Ir1 O1 Sc3 (R3̄c) was studied in BLYP, where its electronic DOS in a window of about ±0.2 eV centered on the Fermi energy equals 1.014 states/eV per atom.

Cu2HgPbS3Se (P1) (P1 order with 67% unlike pairs) was studied in vdW-DF2, where its electronic DOS in a window of about ±0.4 eV centered on the Fermi energy equals 0.453 states/eV per atom.

Within DFT-PBEsol, Ag1 Bi1 In2 Se2 (I4̄m2) is found to have a c44 of 16.96 GPa, a Hill-averaged Poisson ratio of 0.370, a polycrystalline longitudinal sound velocity of 3.150 km/s, a S-wave velocity of the polycrystalline material of 1.430 km/s and a Debye temperature (elastic) of 153.4 K.

Hg3 Pb1 S2 Se2 (Cmm2) was studied in DFT-r2SCAN, where its density equals 7.443 g/cm³, its average nearest-neighbour interatomic distance equals 2.617 Å, its lattice parameter along the a axis equals 8.571 Å, its b-axis length equals 9.751 Å, its unit-cell parameter c equals 5.504 Å and its Pb-site bond length averaged over the 4 nearest neighbours equals 2.875 Å.

LiSbS2 (Pnma) was studied in HSE06+D3, where its computed minimum direct energy gap equals 2.390 eV and its optical transition energy (median) equals 5.309 eV.

Within DFT (LDA), Ga3 Li1 (Cmmm) (remark: doubtful: it includes the strain energy of another functional's geometry) is found to have a ΔEf of -0.16 eV per atom.

Within DFT-PBEsol, Hg2 Mg2 S1 Te3 (P3m1) is found to have a volume per atom of 31.4 Å³/atom.

Al1 Ru1 Ti1 (Amm2) (+1.5% uniaxial strain along [001]) was studied in DFT-r2SCAN, where its electronic DOS in a window of about ±0.4 eV centered on the Fermi energy equals 0.931 states/eV per atom, its E_strained − E_unstrained equals 1.881 meV per atom and its uniaxial stress (tension positive) equals 2.799 GPa.

Within MACE-MPA-0 (machine-learned potential), Nb7 Ni1 (I4/mmm) is found to have a ΔEf of -0.01 eV per atom.

Ag5 Cu1 (Cmmm) (+3% biaxial strain in the (001) plane) was studied in MS0 (remark: doubtful: the k-mesh, or the interpolation on it, may be too coarse), where its electronic DOS in a window of about ±0.2 eV centered on the Fermi energy equals 0.264 states/eV per atom.

Within DFT-PBEsol, As3 Ga6 In1 Sb4 (R3m) (-3% biaxial strain in the (0001) plane) is found to have an E_strained − E_unstrained of 19.80 meV per atom and a mean in-plane stress (negative in compression) of -4.001 GPa.

Within HSE12, Cd4 Mg3 Se7 (R3m) (on the lattice of Mg3Zn4Se7) is found to have an electron effective mass of 0.18 m_e.

O2 Se1 (Pmc2₁) was studied in HSE06+D3, where its volume per atom equals 14.8 Å³/atom. In experiments on O2 Se1 (P42/mbc), the volume is 14.65 Å³/atom (173 K, diffraction).

Fe4Ni3 (I4/mmm) was studied in EAM (force field) (remark: doubtful: it relaxed to a cell whose proportions differ from the given one's by over 8%; without LO-TO splitting), where its maximum zone-center phonon frequency (no LO-TO splitting) equals 270 cm⁻¹.

Within SevenNet-l3i5 (machine-learned potential), Mo3 Nb4 Ni2 (P3̄m1) (-2.25% uniaxial strain along [1-100]) is found to have a volume per atom of 15.9 Å³/atom.

In2TaNbO8 (P2) was studied in DFT-HSE06, where its E_onset (α = 10 μm⁻¹) equals 5.406 eV, its optical reflectance for 589 nm light equals 12.81 %, its refractive index n (λ = 589 nm) equals 2.115, its imaginary part of the refractive index at 589 nm equals 0.000, its refractive index n (λ = 193 nm) equals 2.807 and its imaginary part of the refractive index at 193 nm equals 1.038.

AgSbTe (Pnma) was studied in DFT-PBEsol (remark: without LO-TO splitting), where its maximum zone-center phonon frequency (no LO-TO splitting) equals 179 cm⁻¹.

Within RPA@r2SCAN, Cu1 Mg1 O2 (I4mm) (remark: doubtful: it includes the strain energy of another functional's geometry) is found to have a ΔEf of -1.55 eV per atom.

B2 Bi5 Ga2 In1 (R3m) was studied in TASK, where its computed Eg equals 0.00 eV.

Al6 Cu1 Ir3 (P3m1) was studied in DFT-HSE06 (remark: doubtful: it includes the strain energy of another functional's geometry), where its ΔEf equals -0.81 eV per atom.

Ru1 Si1 Ti1 (Pnma) (-2% uniaxial strain along [010]) was studied in mBEEF (remark: doubtful: the average over energy may be far from the value at the Fermi level itself, and can even change the other way), where its electronic DOS in a window of about ±0.4 eV centered on the Fermi energy equals 0.482 states/eV per atom.

Within DFT-HSE06, Bi1 Cl6 Cr1 (C2) (spins 120° spiral) is found to have a net magnetization of 0.00 μ_B/atom.

In2O3 (Cmc21) (+3% biaxial strain in the (001) plane) was studied in PET-MAD-S 1.6 (machine-learned potential), where its volume per atom equals 19.8 Å³/atom. Experiment gives unstrained In2O3 (R-3c) a volume of 12.61 Å³/atom (diffraction).

Within PET-OMat-S (machine-learned potential), Co3 Fe3 Mn1 Pt1 (P4mm) (-1% biaxial strain in the (001) plane) (remark: not the ground state) is found to have an E_strained − E_unstrained of 0.951 meV per atom and a mean in-plane stress (negative in compression) of -1.277 GPa.

FrLiHgTe2 (I-4m2) was studied in SCAN, where its directionally averaged hole effective mass (harmonic mean) equals 0.289 m_e.

Within DFT (LDA), Cr6 O1 (P3̄1m) (remark: doubtful: it includes the strain energy of another functional's geometry) is found to have a ΔEf of -0.24 eV per atom.

Within rMS-RPBEl, HgInSbSe (R3m) is found to have a volume per atom of 33.3 Å³/atom.

Within DFT-r2SCAN, Fr4CaP2 (R-3m) is found to have a volume per atom of 53.5 Å³/atom.

Within DFT-PBEsol, Hf1 Ir2 Mn1 (Fm3̄m) is found to have an electronic DOS in a window of about ±0.2 eV centered on the Fermi energy of 0.264 states/eV per atom, a mean magnitude of the group velocity on the Fermi surface of 4.088 10⁵ m/s, a spin polarization near the Fermi level of -32.26 %, a shear modulus (VRH average) of 75.02 GPa, a VRH-averaged elastic modulus E of 202.6 GPa and a c11 of 270.8 GPa.

Within DFT-HSE06, Pb4 S13 Sb6 (P1) is found to have a computed Eg of 1.60 eV.

Within DFT-r2SCAN, Fe4AlSi3 (P4/mmm) (-0.8% biaxial strain in the (100) plane) is found to have a computed Eg of 0.00 eV.

P2 Se3 (P3̄m1) was studied in r2SCAN+D3(BJ), where its volume per atom equals 21.0 Å³/atom.